First-principles data

HSE06 gives NbTiBaNaO₆ (R3m, rhombohedral) a calculated Eg of 3.8 eV.

r2SCAN predicts that MoNbCN (Pmm2, orthorhombic) has a phonon-limited resistivity at 300 K along the most conductive direction (r2SCAN) of 16.50 μΩ-cm, a ρ_max/ρ_min over crystal directions in r2SCAN of 1.38, a Ziman resistivity ρe-ph at T = 77 K (r²SCAN) of 1.06 μΩ-cm, a temperature coefficient of the phonon-limited resistivity at 300 K in r2SCAN of 0.512 % per K, a r2SCAN Drude scattering time τ at 300 K of 51.2 fs and a ħω_p (r²SCAN) of 2.27 eV.

r2SCAN+rVV10 predicts that gallium(III) antimonide (Pbcm, orthorhombic) has a net magnetization of 0.0 μB/atom.

r2SCAN+U gives VY₃O₆ (R3̄, rhombohedral) a r2SCAN+U BTE phonon MFP at 50% thermal conductivity accumulation at 300 K of 24.3 nm and a 4-phonon to total scattering rate ratio τ_4ph⁻¹/τ_tot⁻¹ for heat-carrying modes (phonon BTE, r2SCAN+U, 300 K) of 2.6 %.

r2SCAN gives the (310) face of luzonite Ga₀.₇₅Al₀.₂₅As (P4̄3m, cubic) (remark: perhaps lowered by a distortion) a γ_surf of 1.0 J/m2.

In the lab, SnAg3 (Pmmn) shows a formation enthalpy of -18.76 kJ/mol (298.15 K, solid-state EMF at 327-427 K). r2SCAN predicts that epsilon-SnAg₃ (Pmmn, orthorhombic) has an enthalpy of formation of 0.0 eV atom⁻¹.

r2SCAN gives the (118) surface of Mg6Cd2SeS7 (P-4m2) a γ_surf of 0.6 J/m2.

r2SCAN+U predicts that MoO(OH) (Pmn21) has a bulk modulus B of 159 GPa.